Calculated properties

TiAu$_{2}$(001) surface (space group I4/mmm, no. 139), film 4.2 angstroms in thickness by DFT-r2SCAN => vacuum work function 4.83 eV
PdNi(10$\bar{1}$0) surface (space group R$\bar{3}$m, no. 166), film 5.4 angstroms in thickness by DFT-PBEsol => vacuum work function 4.91 eV
ScGaN2 (space group P3m1), (11-20) surface, 10.1 Å film by DFT-PBEsol => EA 2.44 eV
Fe$_{5}$CoRhPd$_{3}$ (space group P4mm, no. 99) by PET-OMat-S (machine-learned potential) => compression modulus 152 GPa
MgAl2S4 (space group Pnma), neutral Al-on-Mg antisite, 28-atom cell by mBJ => theoretical largest gap near E$_{F}$ 3.777 eV, theoretical HOMO-LUMO gap 0.000 eV [experiment: MgAl2S4 (Pnma): optical gap 4.33 eV (at 13 K, by optical absorption, on a single crystal)]
Sc2AlInN4 (space group Pmm2) by DFT (LDA) (remark: doubtful) => hole effective mass m$_{h}$* harmonically averaged over directions 0.569 m0
SnCuPF (space group P4/mmm, no. 123), substitutional Ag on the Cu site, 25% Ag-doped by AM05 => DOS within ~0.4 eV of E$_{F}$ 0.156 states/eV per atom
SiO2 (space group Pna21), (100) surface, 10.2 Å film by HSE06@PBE => EA 4.00 eV [experiment: SiO2 (amorphous): electron affinity 0.9 eV (300 K, approximate)]
α-germanium telluride(11$\bar{2}$0) surface, film 8.3 angstroms in thickness by DFT-PBEsol => ionization potential (IP) 4.60 eV
ordered Cs$_{0.5}$K$_{0.5}$Br(11$\bar{2}$0) surface (space group R$\bar{3}$m, no. 166), film 5.0 angstroms in thickness by PBE+D3(BJ) => EA 1.52 eV
Pb$_{2}$SnSe$_{2}$Te (space group Imm2, no. 44) by DFT-PBE (remark: doubtful: it includes the strain energy of another functional's geometry) => ΔH$_{f}$ -0.45 eV/atom
SnGeSb$_{4}$Te$_{8}$ (space group Cm, no. 8), two-dimensional crystal, 2L by PBE+D3(BJ) (remark: doubtful) => vacuum work function 4.95 eV